Calculated properties

* BaAg2Ge2 [I4/mmm]: r2SCAN+rVV10 volume 23 Å³/atom; vs experiment: volume = 22.42 Å³/atom (diffraction)
* monoclinic CuEr2Cl7 [C2]: vdW-DF3-opt2 volume 28 Å³/atom
* rhombohedral InTl2NaF6 [R3]: PBE0 volume 19 Å³/atom
* defect chalcopyrite cadmium indium selenide [I-4]: r2SCAN meta-GGA volume 29 Å³/atom
* rhombohedral BaCsF3 [R-3]: r2SCAN meta-GGA volume 26 Å³/atom
* tetragonal NaKO [P4/nmm]: r2SCAN meta-GGA volume 16 Å³/atom
* monoclinic RuNaAsO6 [C2]: r2SCAN meta-GGA volume 12 Å³/atom
* monoclinic ordered ThSe1.5S0.5 [P2_1/m]: r2SCAN+rVV10 volume 25 Å³/atom
* tetragonal CrBe2O3 [P4_2/mmc]: r2SCAN+U volume 8 Å³/atom
* orthorhombic cupric fluoride (CuF2) [Pna2_1]: r2SCAN+rVV10 volume 11 Å³/atom; vs experiment: CuF2 (P21/c): volume = 11.57 Å³/atom (diffraction)
* orthorhombic Co3Cs2S4 [Ibam]: r2SCAN+rVV10 volume 24 Å³/atom; vs experiment: volume = 24.73 Å³/atom (diffraction)
* Ti2SnB [R-3m]: r2SCAN meta-GGA volume 15 Å³/atom
* K2MnO2 [Immm]: r2SCAN meta-GGA volume 16 Å³/atom
* SrCa(CO3)2 [R-3]: HSE06 hybrid DFT volume 13 Å³/atom; vs experiment: SrCa(CO3)2 (Pmc21): volume = 12.24 Å³/atom (diffraction)
* orthorhombic scandium oxybromide (ScOBr) [Pmmn]: r2SCAN+D4 volume 20 Å³/atom; vs experiment: volume = 20.36 Å³/atom (293 K, diffraction)
* UOsAl [Cmcm]: r2SCAN meta-GGA volume 17 Å³/atom
* Li2CoFe3O8 [P-1]: r2SCAN+U volume 10 Å³/atom
* rhombohedral Ga2Ir3Mg3 [R3m]: r2SCAN meta-GGA volume 15 Å³/atom
* trigonal Mg2CaSb2 [P-3m1]: r2SCANh volume 28 Å³/atom; vs experiment: volume = 28.51 Å³/atom (diffraction)
* tetragonal rubidium tetrafluoromanganate(II) (Rb2MnF4) [I-42m]: r2SCAN+U volume 27 Å³/atom
* cubic CoBa2TeO6 [Fm-3m]: r2SCAN+U volume 14 Å³/atom
* orthorhombic CrNiCdO4 [Imma]: r2SCAN+U volume 11 Å³/atom
* monoclinic dinickel silicide (Ni2Si) [C2/m], ISPIN = 1: r2SCAN meta-GGA volume 11 Å³/atom; vs experiment: Ni2Si (P63/mmc): volume = 10.51 Å³/atom (diffraction)
* tetragonal TaScSrBaO6 [I-4]: HSE06 hybrid DFT volume 14 Å³/atom